First-principles data

Task: estimate the r2SCAN0 result for PbLi₂GeS₄ (space group I4̄2m).
Answer: average volume per atom 20.7 Å³/atom

Q: What does BLYP give for spinel V₂MnO₄?
A: The average volume per atom is 11.2 Å³/atom.
As measured, V2MnO4 (Fd-3m) has a volume of 11.04 Å³/atom (diffraction).